crystal  space group  functional  result  measured
stibnite (antimony(III) sulfide)  -  vdW-DF-cx  lattice parameter a 11.227 Å; lattice parameter b 3.846 Å; unit cell dimension c 10.979 Å  a = 11.33, b = 3.83, c = 11.25 Å (diffraction, on the paper's own axes)
Nd3Ga3Ge2O10S3  P-62c  vdW-DF2  lattice parameter a 10.352 Å; unit cell dimension c 7.534 Å  a = 10.016, c = 7.337 Å (hexagonal, single crystal)